Simulation summary

compound & space group & case & theory & remark & result & measured \\
\hline
CrI3 & R-3 & sheet, 1 layer & r2SCAN+rVV10 & - & net magnetic moment 0.8 μB/atom & - \\
Rb$_2$LiCrI$_6$ (10$\bar{1}$0) surface & P$\bar{3}$m1 & slab thickness = 13.6 Å & LDA & - & ionization energy 5.0 eV & - \\
V$_4$WIr$_5$ (110) surface & P4/mmm & slab thickness = 5.8 Å & PET-OMat-S (machine-learned potential) & - & surface energy 3.0 J/m2 & - \\
NaSrVF$_6$ & P312 & neutral interstitial Sr, relative to the pure elements, supercell of 27 atoms & HSE06 & doubtful: it includes the strain energy of another functional's geometry & formation energy -0.8 eV & - \\
hexagonal zinc(II) selenide & - & Ta-on-Zn substitution, 12.5% Ta doping & LDA & doubtful: the moment doesn't fit the electron count, so bands are partly filled on this k-mesh & net spin moment of the cell 2.847 μB; largest spin moment on one atom 2.070 μB & - \\
PH$_4$I & P4/nmm & free-standing 2D crystal, 2 monolayers & HSE06+D3 & - & electron affinity 3.0 eV & - \\
RhAg$_7$ & Fm$\bar{3}$m & - & PBEsol & - & bulk modulus 134 GPa & - \\
Sr2Pt3ZnGe4 & P-4m2 & Co substituting for Pt (4-fold site), 6.67% Co & r²SCAN & - & density of states within about 0.4 eV of the Fermi level 0.415 states/eV per atom & - \\
wolframite nickel(II) tungstate & - & - & mTASK & - & largest spin moment on one atom 1.714 μB & ordered moment = 2.25 μB (single crystal, for Ni, single-crystal neutron diffraction) \\
HfNi$_7$As$_2$ (100) surface & I4/mmm & slab thickness = 5.6 Å & LDA & - & work function 4.3 eV & - \\
MgSc3In2 & P4/mmm & (110) surface, 5.0 Å film & PBEsol & - & work function 4.0 eV & - \\
MgCd$_2$Te$_3$ & Cm & - & DD-RSH-CAM & - & calculated widest gap near the Fermi level 2.280 eV; calculated gap between filled and empty levels 2.280 eV & - \\